MgNd2Ni2 (P4/mbm): theory against experiment

Lattice constant c: calculated: DFT-PBE 3.884 Å; DFT-PBEsol 3.756 Å | experiment: 3.823 Å (X-ray diffraction)
Lattice constant a: calculated: DFT-PBE 7.487 Å; DFT-PBEsol 7.338 Å | experiment: 7.525 Å (X-ray diffraction)